DFT results

* CuIn2 (space group #225), uniaxial [001] strain of +1.6%: PET-OMat-S (machine-learned potential) lowest zone-center optical phonon frequency (negative if imaginary) 103.0 1/cm
* AlGa3As4 (space group #8), (001) in-plane biaxial strain of +0.5%: HSE06@PBE calculated E_gap 1.4 eV; vs measured: Ga0.75Al0.25As (alloy, F-43m): band gap = 1.81 eV (film, 300 K, direct, reflectivity)
* Au2NiO4 (space group #88), (001) in-plane biaxial strain of -0.5%: MACE-MPA-0 (machine-learned potential) (remark: doubtful: it relaxed to a cell whose proportions differ from the given one's by over 8%) energy relative to the unstrained structure 0.484 meV/atom, mean biaxial stress (tension positive) -1.293 GPa
* GaInP2 (space group #160), keeping the InGaAs2 lattice: PBE+D3(BJ) lowest zone-center optical phonon frequency (negative if imaginary) 69.56 1/cm
* Mo2S3Te (space group #187), P3m1-type order, 12% pairs of dissimilar atoms: LDA (remark: doubtful: it includes the strain energy of another functional's geometry) ΔE relative to the P3m1 ordered structure (14% unlike pairs) 9.746 meV/atom
* 4H-Ge (space group P63/mmc), +4.5% biaxial strain in the (0001) plane, other dimensions held: GFN1-xTB (tight binding) energy relative to the unstrained structure 43.17 meV/atom, mean biaxial stress (tension positive) 5.370 GPa
* PbCd2F6 (space group I4/mmm), +3% biaxial strain in the (001) plane: PBE (remark: doubtful) energy relative to the unstrained structure 11.11 meV/atom
* TaNaS3 (space group #160), at a pressure of 2 GPa: r2SCAN volume 22 Å³ per atom
* ScZrTaV (space group Pmm2), +1.5% biaxial strain in the (001) plane: revPBE near-Fermi-level density of states (DOS, window half-width ≈ 0.2 eV) 1.118 states/eV per atom, average band velocity magnitude at EF 3.065 10⁵ m/s
* Sn2Pb6Se7Te (space group #6): PBEsol enthalpy of formation -0.5 eV atom⁻¹
* SnMoS4 (space group P-6m2), +3% uniaxial strain along [0001]: PET-OMat-S+D3(BJ) (machine-learned potential) lowest zone-center optical phonon frequency (negative if imaginary) 24.38 1/cm
* tetradymite-type Sb2SeTe2, +0.75% [11-20]/[0001] shear strain: HSE06 (remark: doubtful: the step to a band edge, which was taken from another method's bands, may not hold here) calculated E_gap 0.0 eV; vs measured: unstrained Sb2SeTe2 (R-3m): band gap = 0.34 eV (296 K, optical transmission)
* MgCd4Se3Te2 (space group R3m): SCAN (remark: doubtful: it includes the strain energy of another functional's geometry) enthalpy of formation -0.7 eV atom⁻¹
* ZnCoO2 (space group #156), P3m1-type order, 50% pairs of dissimilar atoms: PBEsol calculated E_gap 0.0 eV
* SnSi4C5 (space group #156), under uniaxial strain of +3% in the [1-100] direction, other dimensions fixed: PBEsol directionally averaged hole effective mass (harmonic mean) 0.591 m0, energy relative to the unstrained structure 12.55 meV/atom, uniaxial stress (+ tensile, − compressive) 11.74 GPa
* Cd2SSe (space group #156), keeping the Hg2SSe lattice: PBE G_Hill 16.36 GPa, VRH Young's modulus 43.36 GPa, single-crystal elastic constant C11 64.31 GPa, single-crystal elastic constant C12 32.50 GPa, single-crystal elastic constant C13 26.35 GPa
* beta-MgPd3 (space group Pm-3m): PBE+SOC (remark: doubtful: it includes the strain energy of another functional's geometry) enthalpy of formation -0.5 eV atom⁻¹
* W5Ge3 (space group #193), keeping the Ta5Ge3 lattice: r2SCAN near-Fermi-level density of states (DOS, window half-width ≈ 0.4 eV) 0.731 states/eV per atom
* AlGa2InAs4 (space group #8): PBEsol enthalpy of formation -0.3 eV atom⁻¹
* RuTiW2O8 (space group #10), (001) in-plane biaxial strain of +2%: PBE volume 11 Å³ per atom
* Hg2SSe (space group #8): PET-OMAD-S (machine-learned potential) volume 27 Å³ per atom
* Zr2LaNaO6 (space group #25), at a pressure of 6 GPa: PBE maximum first-shell bond length around lanthanum 2.725 angstrom, ΔV/V -4.250 %
* MoZrN2 (space group #164): PET-OMat-S (machine-learned potential) single-crystal elastic constant C44 184.7 GPa
* SnK2O2 (space group #71): AM05 lowest zone-center optical phonon frequency (negative if imaginary) -292.4 1/cm
* ZrSiO4 (space group #119): PBE lowest zone-center optical phonon frequency (negative if imaginary) 103.7 1/cm, average high-frequency dielectric constant 4.103, direction-averaged n(0) 2.026, signed birefringence (nε − nω) 0.061; vs measured: ZrSiO4 (phase not stated): electronic permittivity = 3.8 (from refractive index squared); ZrSiO4 (zircon, I41/amd): refractive index = 1.925 (at 589 nm), size of the birefringence = 0.055 (single crystal, visible)
* Ni3Pd (space group Cmmm), at 8 GPa: PBE net magnetization 0.5 μB per atom; vs measured: Ni0.75Pd0.25 (alloy, Fm-3m) at ambient pressure: saturation moment per atom = 0.59 μB
* AuBr, free-standing 2D crystal: HSE06 EA 5.3 eV
* Zr3Si3N8 (space group Pm), on the lattice of Ge3Si3N8: HSE06@PBE calculated min. direct gap 3.353 eV
* cubic TiSrO3, (110) in-plane biaxial strain of -1%: PBE lowest zone-center optical phonon frequency (negative if imaginary) -127.1 1/cm, average high-frequency dielectric constant 6.309, direction-averaged n(0) 2.512; vs measured: unstrained TiSrO3 (Pm-3m): electronic permittivity = 5.8 (powder, infrared reflectivity fit); unstrained TiSrO3 (cubic, Pm-3m): refractive index = 2.41 (mean index)
* In6GaAlP8 (space group Pm): GFN1-xTB (tight binding) lowest zone-center optical phonon frequency (negative if imaginary) 40.08 1/cm
* NiCoIrTa (space group #47): LDA near-Fermi-level density of states (DOS, window half-width ≈ 0.2 eV) 0.787 states/eV per atom, average band velocity magnitude at EF 2.535 10⁵ m/s, spin polarization near the Fermi level -20.83 %, largest local magnetic moment (spin contribution) 0.297 Bohr magnetons
* AlP (space group #187): PBE near-Fermi-level density of states (DOS, window half-width ≈ 0.2 eV) 0.305 states/eV per atom, average band velocity magnitude at EF 11.42 10⁵ m/s, energy relative to wurtzite 484.3 meV/atom